DD-r2SCANH with spin-orbit coupling gives SrCuScS3 (Cmcm) a calculated E_gap of 2.09 eV. Experimentally, SrCuScS3 (Cmcm) has a band gap of 2.24 eV (powder, diffuse reflectance). r2SCAN+U+rVV10 predicts that Cu4(SeO3)(SeO4)3 (No. 6) has a calculated E_gap of 1.09 eV. G0W0 with spin-orbit coupling predicts that Pb3GeO5 (No. 26) has a calculated E_gap of 3.22 eV. GW (G0W0@r2SCAN) predicts that CdAlBS4 (No. 82) has a calculated E_gap of 4.12 eV. HSE06 predicts that Sr2SnO4 (No. 55) has a calculated E_gap of 4.20 eV. In the lab, Sr2SnO4 (Cmce) shows an optical gap of 4.6 eV (roughly, at an unstated temperature, by optical absorption). HSE06 gives Sn3O4 (No. 14) a calculated E_gap of 2.49 eV. In the lab, Sn3O4 (P21/c) shows a band gap of 2.61 eV (nanostructure, diffuse reflectance). HSE06 predicts that Si2O3 (No. 167) has a calculated E_gap of 5.68 eV. HSE06 gives MgGe2S2 (No. 164) a calculated E_gap of 1.26 eV. HSEsol gives HgInGaSnP4 (No. 82) a calculated E_gap of 1.23 eV. HSE06 gives GdAg7ZnSn3Te4Se8 (No. 1) a calculated E_gap of 1.06 eV. G0W0 with spin-orbit coupling gives Zn4In3GaAs4Te4 (No. 1) a calculated E_gap of 1.19 eV. G0W0 with spin-orbit coupling gives SrSi6N8 (Pmn21) a calculated E_gap of 3.97 eV. Experimentally, SrSi6N8 (Imm2) has a band gap of 3.6 eV (powder, diffuse reflectance edge).